Computed values

[MS-PBEl] Fe2Rh5Pt (I4/mmm): theoretical band gap E_g = 0.0 eV
[PBEsol] HfTiN2 (R-3m): cell volume per atom = 10 Å3/atom
[r2SCAN] Ge3Si4C3 (Cm), biaxial ε_∥ = +0.5%, (100) plane: largest C–ligand distance in the first coordination shell = 2.063 Å, ε_zz (z normal to the (100) plane) = -0.337 %
[r2SCAN] Ti5C4N (Immm): electronic DOS in a window of about ±0.2 eV centered on the Fermi energy = 0.180 states/eV per atom
[LDA] CrNb3Zr2N6 (P3m1), ferromagnetic order: magnetic moment per atom = 0.2 μ_B/atom
[vdW-DF-cx] CuTi3 (Pm-3m): cell volume per atom = 15 Å3/atom; vs experiment: CuTi3 (P4/mmm): volume = 15.53 Å³/atom (diffraction)
[r2SCAN] Al2InBSb4 (P-4m2): cell volume per atom = 28 Å3/atom
[PBEsol] MgV2O6 (P-31m): electron effective mass = 2.85 m_e
[SG4] Pt6InAl (P4/mmm): electronic DOS in a window of about ±0.2 eV centered on the Fermi energy = 0.709 states/eV per atom
[r²SCAN+rVV10] Nb4Ti (C2/m), uniaxial strain ε = -0.8% along [100]: electronic DOS in a window of about ±0.2 eV centered on the Fermi energy = 1.363 states/eV per atom
[PBEsol] TlCuS2 (P-4m2): cell volume per atom = 22 Å3/atom; vs experiment: TlCuS2 (I-42d): volume = 21.87 Å³/atom (diffraction)
[r2SCAN] AlGa4Ir (I4/mcm), biaxial ε_∥ = -1.2%, (001) plane: ε_zz (z normal to the (001) plane) = 0.863 %
[MACE-MPA-0 (machine-learned potential)] Sn2InPd3 (P6/mmm): elastic constant C44 = 28.79 GPa, polycrystalline Poisson's ratio ν (Hill average) = 0.321, longitudinal sound velocity v_l (polycrystalline) = 3.931 km s⁻¹, isotropic aggregate V_S = 2.017 km s⁻¹, Debye temperature derived from elastic moduli = 243.1 K
[HSE06] AlCuCo2 (P4/mmm) (remark: doubtful: it relaxed to a cell whose proportions differ from the given one's by over 8%): cell volume per atom = 12 Å3/atom
[MACE-MPA-0 (machine-learned potential)] Ti4W5 (I4/mmm): ΔE_f = 0.0 eV atom⁻¹
[LDA+U] Co3HoB2 (P6/mmm): magnetic moment per atom = 0.7 μ_B/atom; vs experiment: saturation moment per atom = 1.627 μB (magnetization at 4.2 K up to 7 T)
[MACE-MPA-0 (machine-learned potential)] NiRu2Ti (P4/mmm): bulk modulus = 199 GPa
[SevenNet-0 (machine-learned potential)] BiNa5O5 (C2/m): cell volume per atom = 14 Å3/atom
[HISS+SOC] AgAuPd6 (P4/mmm), lattice parameters set to Pd6AuCu values: theoretical band gap E_g = 0.0 eV
[SOGGA] AgSrTeF (P4/nmm): ΔE_f = -1.9 eV atom⁻¹
[r2SCAN] orthorhombic PbCsBr3, -2.4% strain along [010], no Poisson relaxation: avg. NN distance r_NN = 3.101 Å, shortest Br–neighbor distance in the first coordination shell = 2.864 Å, largest Br–ligand distance in the first coordination shell = 3.236 Å
[HSE06] AgSbSn (R-3m): theoretical band gap E_g = 0.0 eV
[MACE-MPA-0 (machine-learned potential)] MgCd3S3Se (Pmm2): total energy with respect to the Pmmm-ordered phase = -5.753 meV atom⁻¹
[MACE-MPA-0 (machine-learned potential)] KO4Cl (P4_2/nmc): cell volume per atom = 17 Å3/atom; vs experiment: KO4Cl (Pnma): volume = 14.80 Å³/atom (120 K, diffraction)
[PBEsol] Ru3Mo2W3 (Pm): electronic DOS in a window of about ±0.2 eV centered on the Fermi energy = 0.992 states/eV per atom
[LDA] YNbGe (I4/mmm) (remark: doubtful: it includes the strain energy of another functional's geometry): ΔE_f = -0.7 eV atom⁻¹
[r2SCAN] Rh5Hf (Cmmm), biaxial ε_∥ = -0.5%, (001) plane: cell volume per atom = 15 Å3/atom
[r2SCAN] Nb5TaN6 (Amm2): lattice constant a = 5.758 Å, cell length b = 2.951 Å, lattice parameter c = 15.33 Å, theoretical density = 9.300 g/cm³, avg. NN distance r_NN = 2.225 Å
[G0W0+BSE] delafossite YCuO2 (R-3m), +2.4% biaxial strain in the (10-10) plane, other dimensions held: ground-state direct-exciton binding energy = 1.145 eV, spectral position of the lowest-energy bright exciton = 3.487 eV, index of refraction n at a wavelength of 589 nm accounting for electron-hole attraction = 2.315
[r2SCAN] Au2Ag2Ga (C2/c): mean distance between the gallium site and the 12 closest atoms = 2.905 Å
[HSE06] MgP2O6 (P-31m), lattice parameters set to MgAs2O6 values: theoretical E_g (direct) = 5.962 eV, Hill-averaged shear modulus G_H = 81.26 GPa, E_Hill = 189.6 GPa, elastic constant C11 = 322.6 GPa, elastic constant C12 = 72.17 GPa, elastic constant C13 = -2.41 GPa
[r²SCAN+rVV10] FeSi5 (I4/mcm), biaxial ε_∥ = -2%, (001) plane: electronic DOS in a window of about ±0.4 eV centered on the Fermi energy = 0.451 states/eV per atom, strain-induced change in total energy = 11.18 meV atom⁻¹, half-trace of the in-plane stress tensor (compression negative) = -7.296 GPa